DFT results

## rhombohedral ordered Ge₀.₇₅Si₀.₂₅ (R3m), -3% biaxial strain in the (10-10) plane
PBEsol results
volume: 21.5 Å³ per atom

## Ge5Si (I-4m2)
PET-OMat-S (machine-learned potential) results
volume: 23.2 Å³ per atom

## rhombohedral ordered Mg₀.₂Zn₀.₈O (R3m), at 5 GPa
rigid-ion Morse (force field) results
volume: 11.4 Å³ per atom

## RuO2 (P42/mnm), -3.6% biaxial strain in the (001) plane
PET-OMAD-S (machine-learned potential) results
volume: 9.8 Å³ per atom
observed: unstrained RuO2 (P42/mnm): volume 10.46 Å³/atom (diffraction)

## trigonal Cd₂HgS₂Se (P3m1)
PBE results
volume: 27.5 Å³ per atom

## trigonal ZrWC (P3m1), -2.25% biaxial strain in the (11-20) plane
CHGNet 0.3.0 (machine-learned potential) results
volume: 14.2 Å³ per atom

## trigonal MnFeCo₄Ni₂ (P3m1), -2% biaxial strain in the (0001) plane
PET-OMat-S (machine-learned potential) results
volume: 10.4 Å³ per atom

## Ba2MnSO6 (Fm-3m)
PBE+U results
volume: 12.6 Å³ per atom

## cubic strontium stannate, at 5 GPa
PBEsol results
volume: 13.0 Å³ per atom
observed: SrSnO3 (Pnma) at ambient pressure: volume 13.13 Å³/atom (diffraction)

## hexagonal YTiO₃ (P6₃/mmc)
PBE results
volume: 12.9 Å³ per atom
observed: YTiO3 (Pnma): volume 11.55 Å³/atom (293 K, diffraction)

## orthorhombic ordered TiSi₀.₅Ge₀.₅O₄ (Imm2)
LAK results
volume: 9.7 Å³ per atom

## orthorhombic Li₂CuP (Cmcm)
PBEsol results
volume: 14.2 Å³ per atom
observed: Li2CuP (P-3m1): volume 13.68 Å³/atom (diffraction)

## InBiO2 (P4mm)
MACE-MPA-0 (machine-learned potential) results
volume: 19.5 Å³ per atom

## monoclinic ordered Mg₀.₅Cd₀.₅SnSe₂ (P2/m)
LDA results
volume: 23.9 Å³ per atom

## orthorhombic TiWCu₃Ni₃ (Pmm2)
PBE results
volume: 12.7 Å³ per atom

## SrSc2PbO6 (P4/mmm), at 2 GPa
LDA results
volume: 12.9 Å³ per atom